Computed values

C2SiZr (space group P3m1, no. 156), uniaxially strained by +2% along [1-100] / HSE06@PBE / calculated energy band gap 1.4 eV
LiLa3In4 (space group I4mm) / PBEsol / calculated energy band gap 0.0 eV
GaAlO3 (gallium aluminum oxide) (space group Cm, no. 8), uniaxially strained by -1.5% along [001] / rev-vdW-DF2 / calculated energy band gap 3.2 eV [experimental value: GaAlO3 (alloy, R-3c): band gap = 6.45 eV (film, XPS energy-loss onset)]
AuAg3In (space group R3m), +0.75% biaxial strain in the (0001) plane / r²SCAN / calculated energy band gap 0.0 eV
BCCo4 (space group I422, no. 97), ISPIN = 1 / LDA (VWN) / calculated energy band gap 0.0 eV
B2NP (space group R3m, no. 160), biaxial ε∥ = -1%, (0001) plane / B3LYP / calculated energy band gap 1.7 eV
ordered In2S1.5Te1.5 (space group C2/m, no. 12), +2% (100) biaxial strain, out-of-plane dimension fixed / r²SCAN+rVV10 / calculated energy band gap 0.0 eV
TiAl3 (space group P4/mmm) / PBE / calculated energy band gap 0.0 eV [experimental value: TiAl3 (phase not stated): band gap = 0 eV (metallic, no gap)]
Li2CaI4 (space group P-42m) / HSE06 / calculated energy band gap 5.0 eV
GeO2Zn (space group Cmc21, no. 36), keeping the SnGeO2 lattice / HSE06@PBE / calculated energy band gap 1.7 eV
GaInN2 (space group Cm), on the lattice of ScInN2 / r²SCAN / calculated energy band gap 0.5 eV [experimental value: In0.5Ga0.5N (alloy, wurtzite, P63mc): band gap = 1.75 eV (film, 295 K, optical absorption)]
Hf2TiMoSi4 (hafnium titanium molybdenum silicide) (space group Pm, no. 6), biaxial ε∥ = -1%, (001) plane / WC / calculated energy band gap 0.0 eV
HfCl4 (hafnium chloride) (space group P2/c, no. 13), uniaxially strained by -2% along [001] / HSE06@PBE / calculated energy band gap 5.5 eV
Al2In4N3P3 (space group Cm, no. 8) / r²SCAN / calculated energy band gap 0.0 eV
AlO3Sc perovskite (space group Pnma, no. 62) / GLLB-SC / calculated energy band gap 7.9 eV
LaZn3Si2 (lanthanum zinc silicide) (space group P6/mmm, no. 191) / LDA / calculated energy band gap 0.0 eV
WC-type CV / WC / calculated energy band gap 0.0 eV [experimental value: CV (NaCl type, Fm-3m): band gap = 0 eV (a metal, no gap)]
GeO8SiSn2 (space group Cmmm, no. 65), uniaxially strained by -2.4% along [001] / HSE06@PBE / calculated energy band gap 3.4 eV
KScO2 (potassium scandium oxide) (space group R-3m, no. 166), biaxial ε∥ = -0.8%, (0001) plane / PBE / calculated energy band gap 3.6 eV
KScHf2O6 (potassium scandium hafnium oxide) (space group Amm2, no. 38) / PBE / calculated energy band gap 3.4 eV
rock-salt PbSe / r²SCAN / calculated energy band gap 0.7 eV [experimental value: band gap = 0.27 eV (powder, diffuse reflectance)]
ordered Mg0.25Zn0.75O (space group Amm2, no. 38) / GW (G0W0@PBE) / calculated energy band gap 2.8 eV [experimental value: Mg0.25Zn0.75O (alloy, wurtzite, P63mc): band gap = 3.8 eV (film, 300 K, optical absorption)]
Sn3GeSi2N8 (space group Imm2), +3.38% shear strain between [001] and [010] / PBE / calculated energy band gap 0.8 eV
cubic Cl3CsPb (space group Pm-3m, no. 221) / PBE+D3(BJ) / calculated energy band gap 2.0 eV
In3Pb (space group Cmmm), on the lattice of In3Ga / optB86b-vdW / calculated energy band gap 0.0 eV
BaSrHf2O6 (barium strontium hafnium oxide) (space group P4/mmm, no. 123) / LDA / calculated energy band gap 3.6 eV
SnSiO4 (space group I-4), +1% biaxial strain in the (110) plane / PBE+D3(BJ) / calculated energy band gap 3.2 eV
L10 PdZn (space group P4/mmm), -1.6% uniaxial strain along [001] / PBEsol / calculated energy band gap 0.0 eV
GeTe (space group P63mc, no. 186) / GW (G0W0@PBE) / calculated energy band gap 0.6 eV [experimental value: GeTe (R3m): optical gap = 0.8 eV (crystalline, approximate absorption edge, probably Burstein-shifted above the true gap)]
Bi2Ge3Te6 (space group R3m, no. 160), biaxial ε∥ = -0.8%, (0001) plane / rev-vdW-DF2 / calculated energy band gap 0.0 eV [experimental value: unstrained Bi2Ge3Te6 (R-3m): band gap = 0.24 eV (0 K, intrinsic conductivity against temperature)]
C6Si5Ti (space group P3m1, no. 156) / GFN1-xTB (tight binding) / calculated energy band gap 0.5 eV
wurtzite GaP (space group P63mc, no. 186) / MS2 / calculated energy band gap 1.8 eV [experimental value: GaP (P63mc): band gap = 2.19 eV (nanostructure, film, 10 K, photoluminescence excitation)]